Calculated properties

| crystal | symmetry | case | functional | remark | calculated lowest direct band-gap energy E$_{dir}$ [eV] | lab value |
|---|---|---|---|---|---|---|
| BaPbHfZrO6 | Pmmm | -1% uniaxial strain along [010] | HSE06@PBE | - | 4.812 | - |
| BiSbSeTe$_2$ | No. 6 | +1.5% shear, axes [010] and [100] | GLLB-SC | - | 0.289 | - |
| ordered CuIn$_{0.25}$Ga$_{0.75}$O$_2$ | No. 164 | (0001)-plane biaxial strain: +1.5% | DFT-PBE | - | 0.954 | - |
| ordered Ga$_{0.75}$Al$_{0.25}$P$_{0.875}$As$_{0.125}$ | No. 156 | (0001)-plane biaxial strain: +2.25% | HSE06@PBE | - | 1.740 | - |
| Cd$_2$ZnI$_6$ | No. 164 | - | GLLB-SC | - | 3.022 | - |
| KBiHf2O6 | Amm2 | -0.75% biaxial strain in the (100) plane | DFT-PBE | - | 3.974 | - |
| ordered W$_{0.5}$Mo$_{0.5}$Se$_{1.5}$Te$_{0.5}$ | No. 156 | uniaxial strain ∥ [1$\bar{1}$00]: -2.25%, transverse dimensions constant | GW (G0W0 from LDA) | doubtful | 1.197 | - |
| YGaAl$_2$N$_4$ | No. 47 | constrained to the YScAl$_2$N$_4$ lattice | HSE03 | - | 2.460 | - |
| MgTiGeO5 | Amm2 | +2.4% biaxial strain in the (010) plane, other dimensions held | DFT (LDA) | - | 2.606 | - |
| Sn$_3$Ge$_4$SeTe$_6$ | No. 8 | (001)-plane biaxial strain: -1% | hybrid DFT (HSE06) | - | 0.592 | - |
| Ga4P3As | Amm2 | - | hybrid DFT (HSE06) | - | 2.112 | - |
| ordered Cd$_{0.5}$Zn$_{0.5}$Se | No. 8 | - | PBE0@PBE | - | 2.403 | Cd0.5Zn0.5Se (alloy, F-43m): band gap 2.1 eV (experimental value quoted from Adachi's 2009 compilation) |
| NaLaSn$_2$O$_6$ | No. 225 | 5 GPa | mBJ | - | 3.122 | - |
| Zr3Si3N8 | P-6 | - | HSEsol | - | 3.222 | - |
| monoclinic InGaO$_3$ | - | (010)-plane biaxial strain: +3% | HSE06@PBE | - | 3.164 | unstrained InGaO3 (β-Ga2O3 type, C2/m): band gap 3.3 eV (approximate) |
| Bi$_2$Te$_2$S | No. 166 | (0001)-plane biaxial strain: -0.8% | hybrid DFT (HSE06) | - | 0.516 | unstrained Bi2Te2S (R-3m): band gap 0.22 eV (polycrystal, from the Seebeck coefficient against temperature) |
| ordered Ga$_{0.5}$In$_{1.5}$O$_3$ | No. 6 | - | DFT-PBEsol | - | 1.080 | - |
| SnWO$_5$ | No. 6 | (001)-plane biaxial strain: -1.6% | hybrid DFT (HSE06) | - | 2.583 | - |
| Sr2HfPbO6 | P4/mmm | - | HSE06@PBE | - | 2.488 | - |
| ordered In$_{0.25}$Al$_{0.75}$P$_{0.5}$As$_{0.5}$ | No. 25 | (010)-plane biaxial strain: +1.5% | DFT-PBE | - | 1.379 | - |
| MgZn$_5$Se$_6$ | No. 8 | - | HSE06@PBE | - | 2.280 | - |
| calcium metasilicate | No. 167 | - | HSE06@PBE | - | 5.659 | - |
| ordered In$_{0.75}$Ga$_{0.25}$Te$_{0.5}$Se$_{0.5}$ | No. 5 | - | hybrid DFT (HSE06) | - | 0.721 | - |
| tetragonal zirconium dioxide | - | uniaxial [100] strain of +0.8% | DFT-PBE | - | 4.123 | ZrO2 (tetragonal, P42/nmc): smallest direct gap 5.87 eV (film, nanostructure, 5 nm layers in Al2O3 nanolaminate, Al2O3 absorption subtracted, optical transmission and reflection) |